Calculated properties

r2SCAN run on HfTiGe2O8 in Cm (remark: doubtful) finished: directionally averaged hole effective mass (harmonic mean) = 6.522 m_e
non-SCC DFTB (tight binding) run on beta-quartz SiO₂, -3% (101̄0) biaxial strain finished: volume = 13 A^3/atom [experiment: unstrained SiO2 (P6222): volume 13.23 Å³/atom (diffraction)]
LDA run on cubic BaZrO3 in Pm-3m, on the lattice of SrZrO3 finished: calculated minimum direct band gap = 3.357 eV [experiment: unstrained BaZrO3 (cubic perovskite, Pm-3m): smallest direct gap 4.89 eV (UV-visible transmittance)]
PBE run on SnPb₄S₄Se in No. 160 finished: length of lattice vector a = 4.255 Å, length of lattice vector c = 52.13 Å, volumetric mass density = 7.038 g/cm³, average distance from each atom to its closest neighbor = 2.992 Å, shortest bond length from Se to its first coordination sphere = 3.077 Å, distance from selenium to the furthest atom in its first coordination sphere = 3.087 Å
GFN1-xTB (tight binding) run on ordered In₀.₅Ga₀.₅P in No. 156, uniaxial strain ∥ [0001]: -1.6% finished: volume = 24 A^3/atom
PET-MAD-S 1.6 (machine-learned potential) run on SnBaCs₂I₆ in No. 83, +1% (001) biaxial strain finished: strain energy = 0.872 meV atom⁻¹, half-trace of the in-plane stress tensor (compression negative) = 0.265 GPa
r2SCAN run on Pd₂GeIn in No. 21, 2.5 GPa finished: volume = 17 A^3/atom
PBE run on Cr2OSe in P-4m2, spins alternating (100) planes (remark: doubtful: it includes the strain energy of another functional's geometry) finished: total energy with respect to the ferromagnetically initialized calculation = -69.80 meV per Cr atom
LDA run on wurtzite SiGe in P63mc, +2.4% biaxial strain in the (0001) plane finished: calculated minimum direct band gap = 0.154 eV
PET-OMat-S (machine-learned potential) run on SnSi₆C₇ in No. 160 finished: frequency of the lowest Γ-point optical mode (negative values denote imaginary frequencies) = 76.24 cm^-1
PBE run on Zn₄Mn₃Mo in No. 123 finished: density of electronic states g(E) within roughly 0.2 eV on either side of the Fermi level = 0.539 states/eV per atom, spin polarisation near the Fermi level = -9.64 %, maximum local spin moment = 3.112 μ_B
PBEsol run on ordered SnS₁.₂₅Se₀.₇₅ in No. 8, -2% (001) biaxial strain finished: volume = 24 A^3/atom
PBEsol run on ReWO₆ in No. 127 finished: volume = 13 A^3/atom
PBEsol run on TiNbGe4 in F222 finished: formation energy = -0.5 eV per atom
HSEsol run on TiZrPb₂O₆ in No. 44 finished: calculated band gap = 3.9 eV
HSE06@PBE run on Nb₂LiNaO₆ in No. 146 finished: calculated band gap = 5.1 eV
PBE run on rock-salt TaC in Fm-3m finished: volumetric mass density = 14.27 g/cm³, average distance from each atom to its closest neighbor = 2.239 Å, length of lattice vector a = 4.479 Å, average of the 6 shortest interatomic distances from the Ta site = 2.239 Å [experiment: density 14800 kg/m³ (rock salt), a = 4.454 Å (NaCl type, powder, 300 K, X-ray diffraction)]
SevenNet-0 (machine-learned potential) run on CaCu3Ti4O12 in Im-3, +1.5% biaxial strain in the (001) plane, other dimensions held finished: strain energy = 6.731 meV atom⁻¹, half-trace of the in-plane stress tensor (compression negative) = 6.694 GPa
HSE06@PBE run on AlGaIn₂O₆ in No. 146, uniaxial strain ∥ [11̄00]: -2.25% finished: calculated band gap = 3.8 eV
PBEsol run on purple plague (Al₂Au) finished: elastic constant C44 = 52.53 GPa, direction-averaged ω_p = 7.606 eV, directionally averaged resistivity–mean free path product = 10.19 10⁻¹⁶ Ω m², ν_VRH = 0.339, isotropic aggregate V_P = 4.714 km/s, S-wave velocity of the polycrystalline material = 2.326 km/s
r2SCAN run on zinc-blende ZnS finished: E − E(P63mc, form 1) = -0.53 meV atom⁻¹
PBE run on Nb₅TaN₆ in No. 8, -1.5% (001) biaxial strain finished: distance from tantalum to the furthest atom in its first coordination sphere = 2.214 Å, perpendicular strain ε_⊥ along the (001) normal = 1.032 %
PBE+U run on Fe₅O₂F₈ in No. 4 finished: magnetic moment per atom = 0.0 Bohr magnetons per atom
MACE-MPA-0 (machine-learned potential) run on Cu₂TaYSi₄ in No. 99, +1.6% (110) biaxial strain finished: volume = 16 A^3/atom